MnCd<sub>3</sub>O<sub>4</sub> [#47] | HSE12s | volume per atom: 12.4 Å^3/atom
Fe<sub>3</sub>Co<sub>4</sub>Ge [#123], at 4 GPa | r2SCAN | volume per atom: 11.3 Å^3/atom
A15 Nb<sub>3</sub>Ir, +1% biaxial strain in the (001) plane | LDA | volume per atom: 16.7 Å^3/atom [expt.: unstrained Nb3Ir (Pm-3n): volume = 16.89 Å³/atom (diffraction)]
Ti<sub>3</sub>ZrRu<sub>4</sub> [#47] | HSE06 | volume per atom: 15.0 Å^3/atom
Cs2PtC2 [P-3m1] | rSCAN | volume per atom: 29.3 Å^3/atom [expt.: volume = 28.71 Å³/atom (diffraction)]
Pb<sub>3</sub>Sn<sub>2</sub>SeTe<sub>4</sub> [#107] | PET-OMAD-S (machine-learned potential) | volume per atom: 31.5 Å^3/atom
AgCaInSi2 [I-4m2, #119] | PBEsol | volume per atom: 20.4 Å^3/atom
MgMn<sub>2</sub>P<sub>2</sub> [#164] | HSE06 (remark: doubtful) | volume per atom: 19.1 Å^3/atom
Ta<sub>2</sub>Sn [#194] | PET-OMat-S (machine-learned potential) | volume per atom: 19.2 Å^3/atom
RaMgPH [#156], +0.5% biaxial strain in the (0001) plane | r2SCAN | volume per atom: 23.0 Å^3/atom
CsK2Sb [Fm-3m], -3% biaxial strain in the (001) plane | PBEsol | volume per atom: 37.7 Å^3/atom
NiCrF<sub>6</sub> [#148] | SevenNet-0 (machine-learned potential) (remark: not the ground state) | volume per atom: 13.3 Å^3/atom
Sc<sub>2</sub>ZnSnO<sub>6</sub> [#146] | LDA+U | volume per atom: 11.2 Å^3/atom
KTlSe<sub>3</sub> [#36] | HSE06 | volume per atom: 31.2 Å^3/atom
Cd<sub>3</sub>HgS<sub>2</sub>Se<sub>2</sub> [#160] | HISS | volume per atom: 26.8 Å^3/atom
LiFeTi2O6 [R3] | MACE-MPA-0 (machine-learned potential) (remark: not the ground state) | volume per atom: 10.4 Å^3/atom